Computed values

Crystal; Symmetry; System; Theory; Remark; Volume [Å³/atom]; experiment
ordered CdS0.5Se0.5; #156; -; LDA; -; 25.7; -
A15 Cr3Ge; -; -2% strain applied along the [110] axis; GGA-PBEsol; -; 11.5; -
VTiHfN3; #156; +0.8% isotropic strain within the (11-20) plane; GGA-PBE; doubtful; 10.2; -
Ag3SBr; R3; -; GGA-PBEsol; -; 21.1; -
fluorite calcium fluoride; -; +1.5% strain applied along the [110] axis; PET-OMAD-S (machine-learned potential); -; 13.3; unstrained CaF2 (Fm-3m): volume = 13.59 Å³/atom (diffraction)
alpha-cristobalite silicon dioxide; -; P = 7.5 GPa; GGA-PBEsol; -; 11.2; SiO2 (P41212) at ambient pressure: volume = 14.27 Å³/atom (296 K, diffraction)
Sr2HfZrO6; P4/mmm; -; MACE-MPA-0 (machine-learned potential); -; 14.5; -
TiWSi2; #26; -; PET-OMat-S (machine-learned potential); -; 14.5; -
indium(III) arsenide (InAs); -; -1.5% isotropic strain within the (001) plane; PBEsol+D3; -; 27.7; unstrained InAs (F-43m): volume = 27.79 Å³/atom (diffraction)
BiTaP2O10; #6; -; MACE-MPA-0 (machine-learned potential); -; 13.7; -
hexagonal Li3Sb; P63/mmc; -; PET-MAD-S 1.6 (machine-learned potential); -; 19.6; volume = 19.88 Å³/atom (diffraction)
ordered AuIn0.5Al1.5; #42; -; vdW-DF; doubtful: it relaxed to a cell whose proportions differ from the given one's by over 8%; 20.3; -
ordered Sn0.25Ge0.75; #160; -; GFN1-xTB (tight binding); -; 26.2; -
Cr2HF; #115; P = 1.5 GPa; GGA-PBE; not the ground state; 10.4; -
GdLaB8C4; #139; -; PET-OMat-S (machine-learned potential); -; 9.3; -
ordered In0.5Ga0.5As; #8; +1.6% strain applied along the [010] axis; GGA-PBE; -; 26.8; -
HfSSe; #156; -; LDA; -; 21.6; -
BaTiO3; Amm2; -2.4% uniaxial strain along [100]; rigid-ion Morse (force field); doubtful; 12.7; unstrained BaTiO3 (Amm2): volume = 12.87 Å³/atom (diffraction)
HfZrTi2S8; Pm; -3.6% biaxial strain in the (001) plane; GFN1-xTB (tight binding); doubtful: it relaxed to a cell whose proportions differ from the given one's by over 8%; 17.8; -
SbFeSe3; #146; -; GGA-PBEsol; -; 22.1; -
gray selenium (Se); -; P = 6 GPa; PBE+D3; -; 21.7; Se (P3121) at ambient pressure: volume = 26.10 Å³/atom (diffraction)
MgZn3O4; Cc; -; rigid-ion Morse (force field); -; 11.7; -
MoSSe; #187; -; LDA; -; 18.2; -
Co3VTi2; #156; P = 6 GPa; SevenNet-0 (machine-learned potential); -; 12.5; -